First-principles data

Co3Ir6Ag2Cu (space group No. 6) by r2SCAN -> average DOS within approximately ±0.4 eV of the Fermi level 0.873 states/eV per atom, spin polarization P close to the Fermi level -5.85 %, maximum site-projected spin moment 2.085 μ_B
Ta3Mn3Sb2 (space group No. 25) by r2SCAN -> average DOS within approximately ±0.4 eV of the Fermi level 0.786 states/eV per atom, spin polarization P close to the Fermi level 2.28 %, maximum site-projected spin moment 3.224 μ_B
HfZrCN (space group No. 160), neutral N vacancy defect (Vac_N), supercell of 28 atoms by revPBE -> average DOS within approximately ±0.4 eV of the Fermi level 0.236 states/eV per atom
Pd6GeSi2 (space group No. 143), Al on the Si site (Al_Si) (site 1 of 2), 1-in-6 replacement by PBE -> average DOS within approximately ±0.4 eV of the Fermi level 0.263 states/eV per atom
W2GeSi3 (space group No. 10), Zn on the Ge site (Zn_Ge), 1-in-4 replacement by PBEsol -> average DOS within approximately ±0.4 eV of the Fermi level 0.251 states/eV per atom
Ba2TiVS6 (space group No. 164) by r2SCAN -> average DOS within approximately ±0.4 eV of the Fermi level 0.344 states/eV per atom, spin polarization P close to the Fermi level 63.17 %, maximum site-projected spin moment 0.838 μ_B
face-centered cubic lithium by WC -> average DOS within approximately ±0.4 eV of the Fermi level 0.491 states/eV per atom, Drude ħω_p (rms average over x, y and z) 6.684 eV, directionally averaged resistivity–mean free path product 9.310 10⁻¹⁶ Ω m²; vs measured: Li (Im-3m): plasma energy 6.4 eV (Drude fit to optical data)
rock-salt hafnium nitride (space group No. 225) by revPBE -> average DOS within approximately ±0.4 eV of the Fermi level 0.311 states/eV per atom